formula	space group	observed	method	result
WSn2S5Se	P3m1	-	rev-vdW-DF2	ΔE_f -0.44 eV per atom
WRu8	I4/mmm	-	BEEF-vdW	ΔE_f 0.08 eV per atom
Li3AuS2	R32	Li3AuS2 (Ibam): volume = 17.04 Å³/atom (153 K, diffraction)	SG4	atomic volume 21.7 A^3/atom
GdMnRuGe2	I-4m2	-	DFT-PBEsol	atomic volume 17.0 A^3/atom